Task: estimate the GGA-PBEsol result for intermetallic LaCoAl₂ (No. 63).
Answer: incompressibility 82 GPa

Task: estimate the r²SCAN+U result for the lithium lanthanum iron oxide LiLa₂FeO₆ (No. 148).
Answer: incompressibility 128 GPa

Task: estimate the r²SCAN+rVV10 result for ZnMoO4 (P2/c).
Answer: incompressibility 158 GPa

Q: What does GGA-PBEsol give for B31 NiSi?
A: The incompressibility is 185 GPa.
In the lab, it shows a bulk modulus of 165 GPa (powder, 300 K, synchrotron X-ray diffraction in a diamond anvil cell).

Q: What does r²SCAN give for Zn₃TeO₆ (No. 206)?
A: The incompressibility is 158 GPa.

Task: estimate the r²SCAN+rVV10 result for GaTaW₈Se₃S₁₅ (No. 164).
Answer: incompressibility 42 GPa

Q: What does r²SCAN give for the magnesium niobium oxide Mg₃Nb₆O₁₁ (No. 164)?
A: The incompressibility is 197 GPa.

Task: estimate the r²SCAN result for La₂AsN (No. 11).
Answer: incompressibility 69 GPa

Q: What does r²SCAN give for HfOs (Pm-3m)?
A: The incompressibility is 236 GPa.

Q: What does r²SCAN give for LaAsS (No. 62)?
A: The incompressibility is 72 GPa.

Task: estimate the r²SCAN+rVV10 result for the rubidium vanadium selenide Rb₂VSe₃ (No. 12).
Answer: incompressibility 19 GPa

Q: What does r²SCAN give for Ta₂B₂C (No. 166)?
A: The incompressibility is 328 GPa.

Task: estimate the r²SCAN result for Ag₂CdSiS₄ (No. 14).
Answer: incompressibility 40 GPa

Q: What does r²SCAN give for KBa₁₄GdSc₁₆O₄₀ (No. 6)?
A: The incompressibility is 107 GPa.

Q: What does r²SCAN give for ZnInAl₄As₅Te (No. 31)?
A: The incompressibility is 67 GPa.

Q: What does r²SCAN give for Mg13TeS12 (C2/m)?
A: The incompressibility is 74 GPa.

Task: estimate the GGA-PBEsol result for the hafnium zirconium tantalum nitride Hf₂ZrTa₄N₈ (No. 10).
Answer: incompressibility 275 GPa

Q: What does r²SCAN+rVV10 give for Zn₂SnSiN₄ (No. 31)?
A: The incompressibility is 186 GPa.

Task: estimate the r²SCAN result for the iron molybdenum nitride FeMoN₂ (No. 186).
Answer: incompressibility 290 GPa

Q: What does r²SCAN give for Cs₃BS₃ (No. 167)?
A: The incompressibility is 14 GPa.

Q: What does r²SCAN give for Cu₂SiSe₃ (No. 9)?
A: The incompressibility is 72 GPa.

Task: estimate the r²SCAN result for LaCuOSe (No. 129).
Answer: incompressibility 83 GPa

Q: What does r²SCAN give for the scandium nickel antimonide Sc₅Ni₂Sb (No. 140)?
A: The incompressibility is 80 GPa.

Task: estimate the r²SCAN result for intermetallic Ti₃Nb₂Ru₂ (No. 166).
Answer: incompressibility 190 GPa